* orthorhombic Ga2Al2AsP2Sb (No. 35): PET-OMAD-S (machine-learned potential) V/N 22.9 Å³ per atom
* hexagonal YPtP (No. 187): DFT-LDA V/N 18.2 Å³ per atom
* tetragonal Hf2Ga (No. 139): optB86b-vdW V/N 19.6 Å³ per atom; vs observed: Hf2Ga (I4/mcm): volume 19.74 Å³/atom (diffraction)
* tetragonal CaAl2Te4 (No. 125): WC V/N 30.2 Å³ per atom
* tetragonal PtPdCu6 (No. 123): MACE-MPA-0 (machine-learned potential) V/N 12.9 Å³ per atom
* orthorhombic LiGaSTe (No. 24): HISS V/N 24.1 Å³ per atom
* SbSe (P-3m1): rVV10 V/N 29.0 Å³ per atom
* NbP2 (C2/m), -0.5% biaxial strain in the (001) plane: HSEsol V/N 15.4 Å³ per atom
* monoclinic W3S5Te (No. 8): rVV10 V/N 20.1 Å³ per atom
* InAlN2 (Pmc21), -1.6% biaxial strain in the (010) plane: SevenNet-0 (machine-learned potential) V/N 12.9 Å³ per atom
* tetragonal LaYBi (No. 129): r2SCAN meta-GGA V/N 32.8 Å³ per atom
* trigonal SnZnTe2 (No. 156): DFT-LDA V/N 30.8 Å³ per atom
* cubic ZrCu2Zn (No. 225): HSE06 hybrid DFT V/N 14.9 Å³ per atom; vs observed: volume 14.75 Å³/atom (diffraction)
* monoclinic In6Sb3Te2Se (No. 12): TM V/N 27.2 Å³ per atom
* tetragonal B3N2As (No. 119), +2.25% axial strain in the [110] direction: r2SCAN meta-GGA V/N 8.3 Å³ per atom
* orthorhombic Ga5AlP6 (No. 25): SevenNet-l3i5 (machine-learned potential) V/N 20.8 Å³ per atom